r²SCAN gives AuRhSr₄ (P4/mmm) an average volume per atom of 34.3 Å³/atom.
r2SCAN+rVV10 predicts that Na2Sc2NpSe6 (C2/m) has an average volume per atom of 25.5 Å³/atom.
r²SCAN gives Ca2RhPt4Ge3 (P-4m2) an average volume per atom of 18.3 Å³/atom.
r²SCAN gives CuMgNi₂ (I4/mmm) an average volume per atom of 12.0 Å³/atom.
r²SCAN predicts that Cu₂Mg₆Pt (Immm) has an average volume per atom of 17.7 Å³/atom.
r²SCAN predicts that F₈KTl₃Zn₂ (P3̄m1) has an average volume per atom of 18.8 Å³/atom.
r2SCAN+U gives CrMnO₆W (P1̄) an average volume per atom of 10.6 Å³/atom.
r²SCAN gives inverse Heusler Fe₂GeRu an average volume per atom of 12.6 Å³/atom.
r2SCAN+rVV10 predicts that Ca₆IrSb₂ (P6̄2m) has an average volume per atom of 28.8 Å³/atom.
r2SCAN+U predicts that Ba₂Co₉O₁₄ (R3̄) has an average volume per atom of 10.9 Å³/atom. Experiment gives Ba2Co9O14 (R-3m) a volume of 10.83 Å³/atom (296 K, diffraction).
r2SCAN+U gives Br₆CdCeK (P3̄1c) an average volume per atom of 37.1 Å³/atom.
r²SCAN predicts that LiMoO₄Tl (Cm) has an average volume per atom of 17.9 Å³/atom.
r²SCAN gives Bi₂Pd₆Pt (C2/m) an average volume per atom of 17.1 Å³/atom.
r²SCAN predicts that Pt2ZnGa3 (Pmc21) has an average volume per atom of 15.5 Å³/atom.
r²SCAN gives F₈SnSr₂ (Cm) an average volume per atom of 13.4 Å³/atom.
r2SCAN+rVV10 predicts that AsBi₂La₄Te (P2/m) has an average volume per atom of 33.8 Å³/atom.
r²SCAN gives IrLa₈Pd₂ (C2/m) an average volume per atom of 32.9 Å³/atom.
r²SCAN gives Mg₃Pt₅ (Pbam) an average volume per atom of 15.3 Å³/atom.
r2SCAN+rVV10 predicts that C₆H₆N₂O₅ (P1̄) has an average volume per atom of 9.0 Å³/atom. Experiment gives C6H6N2O5 (P-1) a volume of 10.20 Å³/atom (293 K, diffraction).
r²SCAN predicts that Ag₅Ba₄Pt₂ (P2/m) has an average volume per atom of 29.4 Å³/atom.
r2SCAN+rVV10 gives AuH3SBr3 (Pc) an average volume per atom of 20.3 Å³/atom.
r²SCAN predicts that Ag₈In₃ (C2/m) has an average volume per atom of 18.5 Å³/atom.
r²SCAN gives IrTi₃ (Immm) an average volume per atom of 15.6 Å³/atom. In the lab, IrTi3 (Pm-3n) shows a volume of 15.71 Å³/atom (diffraction).
r2SCAN+rVV10 gives Sc5HfSb6 (C2/m) an average volume per atom of 24.9 Å³/atom.